First-principles data

Q: What does PBEsol give for trigonal BaGaSb (P3m1, trigonal)?
A: The E$_{f}$ is -0.71 eV per atom.

Task: estimate the r2SCAN+D3(BJ) result for a two-dimensional crystal of NbS$_{2}$H (bilayer, one layer rotated by 180°, S directly above Nb).
Answer: conduction band minimum below the vacuum level 4.40 eV

Q: What does PBEsol give for NbNi3 (P63/mmc)?
A: The E$_{f}$ is -0.32 eV per atom.
As measured, NbNi3 (Pmmn) has a formation enthalpy of -130 kJ/mol (give or take 0.049, by calorimetry).

Q: What does revTPSS give for InAl2NAs2 (P3m1)?
A: The V/N is 20.3 Å^3/atom.

Task: estimate the rVV10 result for orthorhombic TaAg (Cmme, orthorhombic).
Answer: theoretical energy band gap 0.00 eV

Q: What does mBJ give for InGaP2 (Cmmm) (3 + 3 superlattice) (remark: doubtful)?
A: The electron effective mass m* is 0.37 m_e.
As measured, InGaP2 (alloy, F-43m) has an electron mass of 0.092 m_e (film, optically detected cyclotron resonance).

Q: What does PBEsol give for orthorhombic TaSi (Pnma, orthorhombic)?
A: The theoretical energy band gap is 0.00 eV.

Task: estimate the LDA result for quaternary Heusler MnFeCoGa (F-43m) (1 + 1 superlattice).
Answer: near-Fermi-level density of states (DOS, window half-width ≈ 0.4 eV) 0.912 states/eV per atom, spin polarization near E$_{F}$ 69.46 % and largest single-site spin moment (m$_{max}$) 2.247 μ_B

Task: estimate the LDA result for RbTlF2 (Pmmn) (2 + 2 superlattice) (remark: doubtful).
Answer: harmonic average of the effective mass of holes over crystal directions 1.666 m_e

Q: What does r2SCAN+SOC give for tetragonal HfTiInGa (P4mm, tetragonal)?
A: The E$_{f}$ is -0.37 eV per atom.

Q: What does PBEsol give for tetragonal Na$_{2}$SrCaSb$_{2}$ (P-4m2, tetragonal) (periodic 2/2 multilayer)?
A: The E$_{f}$ is -0.76 eV per atom.

Q: What does DD-r2SCANH give for cubic calcium metagermanate perovskite?
A: The theoretical energy band gap is 4.10 eV.

Task: estimate the MACE-MPA-0 (machine-learned potential) result for tetragonal Fe$_{3}$Pd$_{2}$Pt$_{2}$Ni (I4mm, tetragonal) (periodic 1/1 multilayer).
Answer: Hill shear modulus 78.19 GPa, isotropic Young's modulus in the Voigt–Reuss–Hill (VRH) scheme 205.3 GPa, ω$_{max}$(Γ) of the simulation cell 234.8 cm⁻¹, Hill-averaged Poisson ratio 0.313, longitudinal wave velocity of the polycrystalline aggregate 4.816 km/s and isotropic aggregate V$_{S}$ 2.513 km/s

Task: estimate the HSE06 result for monoclinic Ca2LaScCu2Se6 (Pm) (1:1 superlattice).
Answer: theoretical energy band gap 1.36 eV

Task: estimate the HSE06 result for cubic FeCo$_{2}$Zn (Fm-3m, cubic) (remark: doubtful: it includes the strain energy of another functional's geometry).
Answer: E$_{f}$ -0.06 eV per atom

Q: What does PBEsol+DMFT give for rhombohedral ScNbN$_{2}$ (R3m, rhombohedral)?
A: The largest local d moment surviving at long times in the paramagnet is 0.000 μ_B and the largest instantaneous d-shell moment m$_{inst}$ is 1.569 μ_B.

Task: estimate the r2SCAN+SOC result for cubic WRe$_{4}$Al (F-43m, cubic).
Answer: V/N 15.8 Å^3/atom

Task: estimate the rSCAN result for LiAuSe (Cmcm).
Answer: electron effective mass m* 0.39 m_e

Q: What does r2SCAN+D3(BJ) give for a two-dimensional crystal of InSb$_{2}$Te$_{4}$ (parallel bilayer, Te-on-Te stacking) (remark: doubtful)?
A: The near-Fermi-level density of states (DOS, window half-width ≈ 0.2 eV) is 0.488 states/eV per atom.

Task: estimate the TASK result for orthorhombic CsRbCaMgSb$_{2}$ (Pmm2, orthorhombic) (periodic 1/1 multilayer).
Answer: theoretical energy band gap 2.90 eV

Task: estimate the r2SCAN+D3(BJ) result for a two-dimensional crystal of Te$_{2}$As$_{2}$S (bilayer, parallel stacking, Te over S).
Answer: theoretical energy band gap 0.97 eV

Q: What does HSE06 give for tetragonal iron disilicide?
A: The near-Fermi-level density of states (DOS, window half-width ≈ 0.4 eV) is 0.224 states/eV per atom.

Q: What does HSEsol give for monoclinic LiTlBr$_{2}$Cl$_{2}$ (P2$_{1}$/m, monoclinic) (periodic 2/2 multilayer)?
A: The theoretical energy band gap is 2.16 eV.

Q: What does PBEsol+DMFT give for tetragonal PrFeGe$_{3}$ (I4mm, tetragonal)?
A: The largest local d moment surviving at long times in the paramagnet is 0.187 μ_B, the largest instantaneous d-shell moment m$_{inst}$ is 1.685 μ_B and the quasiparticle mass enhancement is 1.236.

Task: estimate the SevenNet-0 (machine-learned potential) result for NbMoIr2Co4 (Pm) (1 + 1 superlattice).
Answer: V/N 13.0 Å^3/atom

Q: What does MS1 give for CsAuSe2 (P4/mbm) (remark: doubtful: it includes the strain energy of another functional's geometry)?
A: The E$_{f}$ is -0.70 eV per atom.

Q: What does PBEsol give for monoclinic Cs$_{2}$AuCuTeSe (C2/m, monoclinic) (periodic 2/2 multilayer) (remark: doubtful)?
A: The harmonic average of the effective mass of holes over crystal directions is 0.394 m_e.

Q: What does BEEF-vdW give for tetragonal InCrFCl$_{2}$ (P4/mmm, tetragonal)?
A: The near-Fermi-level density of states (DOS, window half-width ≈ 0.4 eV) is 0.175 states/eV per atom, the spin polarization near E$_{F}$ is 99.91 % and the largest single-site spin moment (m$_{max}$) is 3.700 μ_B.

Q: What does r2SCAN give for orthorhombic V$_{4}$PdIn (Cmmm, orthorhombic)?
A: The V/N is 14.8 Å^3/atom.

Q: What does HSE06 give for Zr2CuAsP (P3m1) (4 + 4 superlattice)?
A: The E$_{f}$ is -1.04 eV per atom.

Q: What does LAK give for Hf2Fe2Ir2AlGa (P-4m2) (1 + 1 superlattice) (remark: doubtful: it includes the strain energy of another functional's geometry)?
A: The E$_{f}$ is -0.59 eV per atom.

Task: estimate the r2SCAN result for Mg2YLuAu4Zn4 (P2/m) (1 + 1 superlattice).
Answer: near-Fermi-level density of states (DOS, window half-width ≈ 0.4 eV) 0.404 states/eV per atom